Calculated properties

crystal; space group; system; theory; remark; result; expt.
C14 ScMn2; P63/mmc, no. 194; -; B3LYP; -; μ_spin(Mn) 3.91 μB; -
wurtzite InN; P63mc; -; optB86b-vdW; -; compression modulus 129 GPa; bulk modulus 125.5 GPa (wurtzite, X-ray diffraction)
Na3VB6O13; P212121, no. 19; -; HSE06; it relaxed far from the starting structure; calculated electronic band gap 5.40 eV; -
spinel LiTi2O4; Fd-3m; -; PBE+D3; -; unit-cell parameter a 8.361 Å; a = 8.405 Å (spinel, 300 K)
euclase (BeAlSiO4(OH)); -; -; r2SCAN+D3; -; "modulus of elasticity in shear (isotropic) 102 GPa; effective isotropic Young modulus Y 252 GPa; isotropic Poisson ratio ν 0.237; second-order elastic constant C11 301 GPa; second-order elastic constant C12 87.9 GPa; second-order elastic constant C13 106 GPa"; -
CeRu2Si2; I4/mmm, no. 139; -; vdW-DF-cx; -; net spin moment 0.00 μB/atom; -
rutile NiF2; P42/mnm; -; PBE0; -; "unit-cell parameter a 4.675 Å; lattice parameter c 3.081 Å"; a = 4.65, c = 3.08 Å (rutile)
Ba; Im-3m; -; optB88-vdW; -; "modulus of elasticity in shear (isotropic) 6.02 GPa; effective isotropic Young modulus Y 15.0 GPa; isotropic Poisson ratio ν 0.247; second-order elastic constant C11 13.1 GPa; second-order elastic constant C12 8.3 GPa; second-order elastic constant C13 8.3 GPa"; shear modulus 4.9 GPa (bcc), Young's modulus 12.7 GPa (293 K, low reliability), Poisson's ratio 0.28 (A2, 298 K), C11 12.6 GPa (single crystal), C12 8 GPa (single crystal)
Rb2CuCl4; Cmce, no. 64; -; r2SCANh; -; μ_spin(Cu) 0.63 μB; -
CsDyCdSe3; Cmcm, no. 63; -; PBE; -; E_f -1.38 eV/atom; -
Heusler alloy Ru2TiGe; -; -; r2SCAN+rVV10; -; E_f -0.78 eV/atom; -
perovskite NaMnF3; -; -; AM05; -; "unit-cell parameter a 5.765 Å; b-axis lattice constant 8.022 Å; lattice parameter c 5.558 Å"; a = 5.747, b = 8.004, c = 5.548 Å (diffraction, on the paper's own axes)
antifluorite Be2B; -; -; vdW-DF-cx; -; "second-order elastic constant C33 257 GPa; second-order elastic constant C44 135 GPa; second-order elastic constant C66 135 GPa"; -
cubic BAs; F-43m, no. 216; -; vdW-DF3-opt2; -; compression modulus 134 GPa; bulk modulus 142 GPa (cubic, single crystal)
wurtzite CdSe; P63mc; on the r2SCAN+D4 structure; r²SCAN; of the electrons alone, at long wavelengths; "index of refraction 2.52; optical anisotropy Δn 0.0162"; refractive index 2.65 (bulk), size of the birefringence 0.019 (wurtzite, single crystal)
rhombohedral Sb2Te3; R-3m; -; HSE06; -; "unit-cell parameter a 4.270 Å; lattice parameter c 32.392 Å"; a = 4.25, c = 30.3 Å (tetradymite, 298 K)
K3NaSn3Se8; P4/nbm, no. 125; -; PBE; -; E_f -0.78 eV/atom; -
Ag2VI3O11; Pbca, no. 61; -; r2SCAN+D3; -; "unit-cell parameter a 7.067 Å; b-axis lattice constant 34.758 Å; lattice parameter c 7.753 Å"; -
tetragonal SrMoO4; -; r2SCAN-optimized structure; AFQMC; -; cohesive energy 5.87 eV/atom; -
YbTe; Fm-3m; -; r2SCAN+D3; without LO-TO splitting; highest phonon wavenumber at q = 0 (without LO–TO splitting) 123 cm⁻¹; zone-centre TO phonon 98 cm⁻¹ (IR)
alpha-CeC2; -; -; MS2; -; E_f -0.18 eV/atom; formation enthalpy -97.1 kJ/mol (tetragonal, 298 K)
C14 Laves phase HfMn2; -; -; revTPSS; -; net spin moment 0.39 μB/atom; -
ScSI; Pmmn, no. 59; -; r2SCANh; -; calculated minimum vertical gap between the valence and conduction bands 2.78 eV; -
Li2CdGeS4; Pmn21; -; HSEsol; -; "unit-cell parameter a 7.687 Å; b-axis lattice constant 6.808 Å; lattice parameter c 6.344 Å"; a = 7.737, b = 6.85, c = 6.369 Å (single crystal, 295 K, single-crystal X-ray diffraction, on the paper's own axes)
Na3WO4Cl; P4/nmm, no. 129; -; PBE+U; -; cell volume per atom 17.4 Å³ per atom; volume 16.83 Å³/atom (293 K, diffraction)
KF; Fm-3m; -; vdW-DF3-opt2; -; compression modulus 34 GPa; bulk modulus 30.5 GPa (NaCl structure, 298 K, adiabatic)
bixbyite-type Tl2O3; -; -; vdW-DF2; -; cell volume per atom 16.7 Å³ per atom; volume 14.62 Å³/atom (diffraction)
EuB6; Pm-3m, no. 221; -; HSE06; -; E_f -0.49 eV/atom; -
ferberite (FeWO4); P2/c, no. 13; -; rVV10; in its own antiferromagnetic order; net spin moment 0.00 μB/atom; -
layered LiCoO2; R-3m; -; r2SCAN+D4; -; calculated electronic band gap 1.92 eV; -
antifluorite Mg2Sn; Fm-3m, no. 225; -; AM05; -; "second-order elastic constant C33 76.4 GPa; second-order elastic constant C44 33.0 GPa; second-order elastic constant C66 33.0 GPa"; C44 36.6 GPa
perovskite KMgF3; -; -; revTPSS; -; "modulus of elasticity in shear (isotropic) 47.5 GPa; effective isotropic Young modulus Y 116 GPa; isotropic Poisson ratio ν 0.222; second-order elastic constant C11 134 GPa; second-order elastic constant C12 37.0 GPa; second-order elastic constant C13 37.0 GPa"; shear modulus 48.86 GPa (perovskite, single crystal, 298 K, Hill average of single-crystal constants, ultrasonic pulse), Poisson's ratio 0.234 (cubic perovskite, 298 K, Hill average of single-crystal elastic constants, ultrasonic pulse), C11 138.5 GPa (298 K, ultrasonic pulse superposition), C12 44.1 GPa (298 K, ultrasonic pulse superposition)